{"formula": "titanium zirconium molybdenum telluride (Ti₂ZrMoTe₈)", "sg": "P2/m, No. 10", "case": "freestanding sheet, 1-layer", "xc": "DFT-HSE06", "remark": "not the ground state", "work function Φ [eV]": 5.0}
{"formula": "zinc telluride (ZnTe)", "sg": "F-43m, No. 216", "case": "Mo atom occupying a Zn lattice site, substitution level 1/16", "xc": "DD-r2SCANH", "computed largest spacing between adjacent energy levels near the Fermi level [eV]": 1.663, "computed electronic gap between occupied and empty levels [eV]": 1.663, "lab value": "undoped ZnTe (zincblende, F-43m): band gap 2.3 eV"}
{"formula": "Sr2Zn6Ga3", "case": "(10-10) film, about 13 Å thick (on the ordered crystal's own axes), with Al for the outermost Ga", "xc": "DFT (LDA)", "computed VBM–CBM gap [eV]": 0.0}
{"formula": "(110) intermetallic PtGaAl₄ surface", "sg": "I4₁/amd, No. 141", "case": "6.3 Å thick", "xc": "DFT-HSE06", "work function Φ [eV]": 4.6}
{"formula": "high-pressure delta-V₂O₅", "case": "Cl atom occupying an O lattice site (site 1 of 3), 10% Cl-doped", "xc": "DFT-PBEsol", "lattice parameter a [Å]": 12.47, "length of lattice vector b [Å]": 4.647, "c-axis lattice parameter [Å]": 5.430, "average distance from the impurity site to the 2 nearest atoms [Å]": 2.304, "relative change in mean atomic volume [%]": 9.012}
{"formula": "(010) Ag₂GeS₃ surface", "sg": "Cc, No. 9", "case": "12.1 Å thick", "xc": "rev-vdW-DF2", "VBM depth below vacuum [eV]": 5.7}
{"formula": "intermetallic SrLa₂Rh₉", "sg": "R-3m, No. 166", "case": "neutral vacant Rh site (site 3 of 3), 36-atom simulation cell, with respect to the elemental phases", "xc": "DFT-PBEsol", "ΔEf [eV]": 1.7}
{"formula": "L12 MnPt₃", "sg": "Pm-3m, No. 221", "case": "Ga atom occupying a Mn lattice site, substitution level 1/8", "xc": "DFT-PBEsol", "ΔE_sub [eV]": -0.5}
{"formula": "ordered IrAl₀.₅In₀.₅O₄", "sg": "P-1, No. 2", "xc": "DFT (LDA)", "electronic density of states near the Fermi level (within about 0.4 eV) [states/eV per atom]": 0.478}
{"formula": "chromium gallium titanium selenide (Cr₃GaTiSe₈)", "sg": "R3m, No. 160", "case": "neutral antisite Ti on the Cr sublattice, 26-atom simulation cell, with respect to the elemental phases", "xc": "DFT-HSE06", "remark": "doubtful: it includes the strain energy of another functional's geometry", "ΔEf [eV]": -1.3}
{"formula": "(110) intermetallic Sc₅AuAl₄ surface", "sg": "P4/mmm, No. 123", "case": "9.5 Å thick", "xc": "DFT-HSE06", "work function Φ [eV]": 3.6}
{"formula": "Y4Sc3", "sg": "I4/mmm", "case": "(101) surface, 3.4 Å film", "xc": "DFT-HSE06", "remark": "doubtful: it includes the strain energy of another functional's geometry", "surface energy σ [J m-2]": 1.1}
{"formula": "hexagonal close-packed Ni", "xc": "vdW-DF2", "volume per atom [Å³/atom]": 12, "lab value": "Ni (Fm-3m): volume 10.94 Å³/atom (diffraction)"}
{"formula": "(001) intermetallic NiAu surface", "sg": "P4/nmm, No. 129", "case": "20.8 Å thick", "xc": "PBEsol+DMFT", "max. long-lived d moment (PM state) [Bohr magnetons]": 0.415, "largest instantaneous d-shell magnetic moment [Bohr magnetons]": 1.026, "mass enhancement m*/m": 2.595}
{"formula": "intermetallic FeRh₂Pt", "sg": "P4/mmm, No. 123", "case": "neutral antisite Fe on the Pt sublattice, periodic cell with 32 atoms", "xc": "PBEsol+DMFT", "max. long-lived d moment (PM state) [Bohr magnetons]": 2.717, "largest instantaneous d-shell magnetic moment [Bohr magnetons]": 2.926}
{"formula": "potassium chloride (KCl₂)", "sg": "C2/m, No. 12", "xc": "DFT (LDA)", "remark": "doubtful: it includes the strain energy of another functional's geometry", "E_f [eV/atom]": -1.5}
{"formula": "(010) InBNP surface", "sg": "Cm, No. 8", "case": "7.5 Å thick", "xc": "r2SCAN+D3(BJ)", "computed lowest direct band-gap energy E_dir [eV]": 0.879}
{"formula": "lanthanum scandium lutetium sulfide (LaSc₃Lu₄S₁₂)", "sg": "Pm, No. 6", "xc": "PET-OMAD-S (machine-learned potential)", "arithmetic mean of the Voigt and Reuss shear moduli [GPa]": 24.07, "Hill-averaged Young's modulus [GPa]": 64.01, "maximum phonon frequency at Γ (simulation cell) [1/cm]": 329.8, "enthalpy of mixing ΔH_mix from the Pnma end members LaLuS₃ and ScLuS₃ [meV per atom]": 9.256, "Voigt-Reuss-Hill Poisson ratio ν_VRH": 0.330, "speed of sound (longitudinal, polycrystalline) [km/s]": 4.233}
{"formula": "RbCl2", "sg": "I4/mmm", "case": "Se substituting for Cl (6-fold site), 1 in 20", "xc": "DFT-r2SCAN", "lattice parameter a [Å]": 4.498, "c-axis lattice parameter [Å]": 20.66, "relative change in mean atomic volume [%]": -1.320}
{"formula": "PtTeCl2", "sg": "P-1", "case": "sheet, 2 layers", "xc": "r2SCAN+rVV10", "mean nearest-neighbour distance [Å]": 2.454, "vertical distance between the top and bottom atoms [Å]": 13.85, "mean interlayer distance [Å]": 7.412}
{"formula": "intermetallic CaAuBi", "sg": "Cmc2₁, No. 36", "case": "neutral vacant Au site, periodic cell with 24 atoms", "xc": "DFT-PBEsol", "remark": "doubtful: the average over energy may be far from the value at the Fermi level itself, and can even change the other way", "electronic density of states near the Fermi level (within about 0.4 eV) [states/eV per atom]": 0.164}
{"formula": "Cr2ZrS4", "sg": "C2/m", "case": "(001) surface, 5.4 Å film", "xc": "DFT-PBEsol", "work function Φ [eV]": 4.8}
{"formula": "intermetallic LaCuZnGa₂", "sg": "I-4m2, No. 119", "case": "neutral antisite Cu on the Ga sublattice, periodic cell with 25 atoms", "xc": "DFT (LDA)", "electronic density of states near the Fermi level (within about 0.4 eV) [states/eV per atom]": 0.494}
{"formula": "BaMg2Ag2Ga2", "sg": "R-3m", "case": "(10-11) surface, 7.8 Å film", "xc": "optB88-vdW", "remark": "doubtful: it includes the strain energy of another functional's geometry", "surface energy σ [J m-2]": 0.9}